First-principles data

## Al1 Ga3 N4 in Cm, #8
MACE-MPA-0 (machine-learned potential) results
E_f: -0.77 eV atom⁻¹

## Ag3 Cu1 Ni2 in Amm2, #38
PBE results
remark: doubtful: it includes the strain energy of another functional's geometry
E_f: 0.20 eV atom⁻¹

## thallium arsenic selenide (Tl3AsSe3) in R3m, #160
PET-OMat-S (machine-learned potential) results
E_f: -0.32 eV atom⁻¹

## Hg4 Te5 Zn1 in Imm2, #44
PET-OMat-S+D3(BJ) (machine-learned potential) results
E_f: -0.14 eV atom⁻¹

## Ge2 Nb3 Se2 Ta1 in C2, #5
WC results
E_f: -0.48 eV atom⁻¹

## Cl6 Cs2 Ga1 K1 in F-43m, #216
PBEsol results
E_f: -1.66 eV atom⁻¹

## BiInSe3 in R3m, sheet, 1 layer
revPBE+D3(BJ) results
remark: doubtful: it includes the strain energy of another functional's geometry
E_f: -0.40 eV atom⁻¹

## InAlO3 in Cc
MACE-MPA-0 (machine-learned potential) results
E_f: -2.36 eV atom⁻¹

## alpha-quartz silicon dioxide
revPBE results
remark: doubtful: it includes the strain energy of another functional's geometry
E_f: -2.67 eV atom⁻¹
experimental value: formation enthalpy -910.9 kJ/mol, or -3.147 eV/atom (298 K, Kubaschewski thermochemical tables)

## Al3 Rh1 in P4/mmm, #123
LDA results
remark: doubtful: it includes the strain energy of another functional's geometry
E_f: -0.49 eV atom⁻¹

## Al1 Ga4 P5 in R3m, #160
LDA results
E_f: -0.45 eV atom⁻¹

## Ru1 Si1 Zr1 in P-62m, #189
PBE results
E_f: -0.94 eV atom⁻¹